[HSE06+D3] BiSbTeSe2 (space group R3m): ΔE_f = -0.31 eV/atom
[rVV10] antimony tetroxide (SbO2) (space group Pna2_1): V/N = 13.7 Å3/atom; vs measured: volume = 12.83 Å³/atom (diffraction)
[r2SCAN] cotunnite-type barium iodide: ΔE_f = -2.09 eV/atom; vs measured: formation enthalpy = -144 kcal/mol (PbCl2 type, 298 K)
[HSE06] beta-silver molybdate (remark: without LO-TO splitting): highest phonon wavenumber at q = 0 (without LO–TO splitting) = 915 1/cm; vs measured: highest zone-centre phonon = 873 cm⁻¹ (powder, micro-Raman)